Compound	Symmetry	System	Method	Remark	Result	lab value
rhombohedral ordered LiTa0.5Nb0.5O3	R-3	-	MACE-MPA-0 (machine-learned potential)	-	bulk modulus B_0 141 GPa	-
orthorhombic CaHf2O5	Cmcm	biaxial ε_∥ = +1.5%, (001) plane	r²SCAN	-	volume 14.6 Å³/atom	-
trigonal Al8NAs4Sb3	P3m1	P = 1.5 GPa	GGA-PBEsol	-	volume 23.0 Å³/atom	-
tetragonal La2FeAlO6	P4/mmm	-	GGA-PBEsol	-	near-Fermi-level density of states (DOS, window half-width ≈ 0.2 eV) 0.257 states/eV per atom; spin polarisation near the Fermi level -57.52 %	-
beta-Li2TiO3	C2/c	+2% biaxial strain in the (100) plane, other dimensions held	GGA-PBE	doubtful	average electron effective mass 1.88 m_0	-
trigonal YTiZr2	P3m1	biaxial ε_∥ = -1.5%, (0001) plane	GGA-PBE	-	lattice parameter a 3.208 angstrom; c lattice constant 31.34 angstrom; crystal density 5.691 g cm⁻³; mean NN distance 3.067 angstrom; minimum first-shell distance around Zr 2.983 angstrom; longest Zr–X distance (X = first-shell neighbor) 3.452 angstrom	-
D023 ZrAl3	-	P = 15 GPa	r²SCAN	-	volume 15.4 Å³/atom	ZrAl3 (I4/mmm) at ambient pressure: volume 17.26 Å³/atom (diffraction)
orthorhombic In2GaAl4P7	Imm2	under biaxial strain of +1% in the (001) plane, other dimensions fixed	MACE-MPA-0 (machine-learned potential)	-	E_strain 2.587 meV atom⁻¹; mean in-plane normal stress in the tension-positive convention 1.822 GPa	-